CaFe2Si2 (I4/mmm): calculated and measured properties

Lattice constant a. Calculations give 3.886 Å with PBEsol and 3.852 Å with r²SCAN. Experiment gives 3.939 Å (powder X-ray diffraction).

Lattice constant c. Calculations give 10.51 Å with r²SCAN and 9.847 Å with PBEsol. In the lab it is 10.185 Å (powder X-ray diffraction).